| formula | symmetry | system | theory | remark | result | experiment |
|---|---|---|---|---|---|---|
| monoclinic CsIn5S8 | No. 12 | - | DFT-HSE06 | - | calculated least direct gap 2.45 eV; calculated band gap with spin-orbit coupling 2.36 eV | - |
| orthorhombic NaCdBi(201) surface | No. 62 | - | r2SCAN+rVV10 | - | surface energy 0.44 J/m² | - |
| rhombohedral MnNi4Zn3(01-18) surface | No. 166 | - | PET-MAD, on structures that it relaxed and DFT didn't | on (01−18), S nearest to Mn, H to Ni | barrier to splitting adsorbed H2S by a learned potential, which relaxed the structures 0.16 eV; transition-state energy for splitting H2S by a learned potential, which relaxed the structures -0.95 eV | - |
| orthorhombic Mg2VO4Cl | No. 57 | - | DFT-r2SCAN | - | net moment 0.00 μB per atom | - |
| alpha-NaVO2 | - | - | DFT-r2SCAN | the magnetic order is undecided | largest atomic moment 1.46 μB; magnetisation 0.00 T | NaVO2 (C2/m): ordered moment 0.98 μB (powder, for V) |
| rhombohedral Zn3InGaO6 | No. 160 | - | DFT-HSE06 | - | calculated least direct gap 2.80 eV; calculated band gap with spin-orbit coupling 2.79 eV | Zn3InGaO6 (amorphous): optical gap 2.95 eV (298 K, nominal target composition, film Zn content differs, Tauc plot) |
| orthorhombic Mg2Cu(001) surface | No. 70 | - | DFT-r2SCAN | - | surface energy 1.08 J/m² | - |
| orthorhombic indium vanadate | No. 63 | neutral In vacancy | r2SCAN+rVV10 | - | change of the net moment by a vacancy 1 μB | - |
| orthorhombic K2CaBr4 | No. 55 | - | G0W0 with spin-orbit coupling | - | calculated band gap 7.14 eV | - |
| α-yttrium disilicate | No. 2 | gap: HSE06 | the Bethe-Salpeter equation (on r2SCAN's bands, from HSE06's gap) | - | photon energy of the first bright exciton (counted from HSE06's gap) 6.01 eV | - |
| monoclinic Hf2V2C3 | No. 12 | - | DFT-r2SCAN | - | net moment 0.00 μB per atom | - |
| orthorhombic Sm3NS3(100) surface | No. 62 | - | DFT-r2SCAN | - | surface energy 0.49 J/m² | - |